DFT results

When Ga2AlN3 (alloy, P63mc) is measured, the band gap is 4.09 eV (film, photoluminescence peak). LDA predicts that a Ga2AlN3(110) slab in C2221 (8.5 Å thick) (remark: doubtful: the gap is so narrow that the bands may be crossed or inverted) has a computed lowest direct band-gap energy E_dir of 0.123 eV.
r2SCAN gives nitrogen incorporated on the oxygen sublattice (N_O) (next to 1 Cd and 3 Zn) in CdZn5O6 in C222 (on 1 of 12 sublattice sites) a total magnetic moment per cell of 1 μB.
LDA gives a USbS(100) slab in P4/nmm (8.0 Å thick) a total magnetic moment per atom of 0.75 Bohr magnetons per atom.
LDA predicts that cadmium incorporated on the indium sublattice (Cd_In) in HInO2 in P213 (on 1 of 8 sublattice sites) (remark: doubtful: it includes the strain energy of another functional's geometry) has a substitutional energy of 3.22 eV.
PET-MAD-S 1.6 (machine-learned potential) predicts that VMo3Ga2C2 in P3m1 has a formation enthalpy of -0.27 eV atom⁻¹.
r2SCAN gives the (110) surface of SrYAgSSe2 in Cmcm (7.8 Å film) an ionization potential of 5.31 eV.
PBEsol gives a NaO(11-20) slab in P63/mmc (9.2 Å thick) an ionization potential of 3.13 eV.
HSE03 predicts that a HfSn2SiO8(001) slab in Immm (10.0 Å thick) has an ionization potential of 7.75 eV.
WC gives MgNiGa in P-62m a N(E) within ~0.4 eV of EF of 0.488 states/eV per atom.
OFR2 gives Ga7P6As in Cm a computed largest energy gap near the Fermi level of 1.585 eV and a computed gap between the highest occupied and lowest unoccupied levels of 1.585 eV.
HSE06 predicts that copper incorporated on the palladium sublattice (Cu_Pd) in PdTe2 in P-3m1 (on 1 of 9 sublattice sites) has a N(E) within ~0.4 eV of EF of 0.385 states/eV per atom.
SevenNet-0 (machine-learned potential) predicts that a TiNbFe4(10-10) slab in P-3m1 (12.1 Å thick) has a γ_surf of 2.02 J/m^2.
HSE06 gives a MgCdZn2Se4(010) slab in Cm (8.2 Å thick) a γ_surf of 0.36 J/m^2.
HISS gives AuZn4Ga in P4/mmm a N(E) within ~0.2 eV of EF of 0.166 states/eV per atom.
r2SCAN gives a Hf3IrAl3Si2(10-10) slab in P-62m (22.7 Å thick) a N(E) within ~0.2 eV of EF of 0.525 states/eV per atom.
PBEsol gives a neutral Cl vacancy (4-fold site) in a sheet of LiZnCl3 (40-atom cell, from the pure elements) a ΔEf of 3.75 eV.
rev-vdW-DF2 gives the (100) surface of Ga3Al2Sb5 in C2 (19.4 Å film) an EA of 4.35 eV.
HISS gives a two-dimensional structure of HfZrSSe3 in Cm (3-layer-thick film) (remark: doubtful) an ionization potential of 6.63 eV.
HSE06 gives the neutral oxygen vacancy (Vac_O) (site 1 of 10) in TaNbV2O10 in P1 (28 atoms/cell) a mean outward relaxation of the nearest neighbours around the defect of 0.736 Å and a largest atomic shift in the host crystal of 0.736 Å.
HSE06 gives a NbRh2Al3(110) slab in P4/mmm (10.4 Å thick) (remark: doubtful: it includes the strain energy of another functional's geometry) a γ_surf of 2.07 J/m^2.
BEEF-vdW gives an Y2PbTe4(001) slab in C2/m (13.6 Å thick) an ionization potential of 5.57 eV.
HSE06 predicts that Cl substituting for S in Al2SSe2 in I41md (1 in 6) (remark: doubtful: a missing or small moment may come from starting with too little spin, or none) has a computed largest energy gap near the Fermi level of 2.760 eV, a total magnetic moment per cell of 0.000 μB and a highest spin moment of any atom of 0.000 μB.
HSE06 gives Nb6CuAs2 in P-62m a N(E) within ~0.4 eV of EF of 0.617 states/eV per atom and a maximum phonon frequency at Γ (simulation cell) of 296.1 cm⁻¹.
LDA gives a HfZr3NbN5(110) slab in I4mm (4.5 Å thick) (remark: doubtful: it includes the strain energy of another functional's geometry) a γ_surf of 1.93 J/m^2.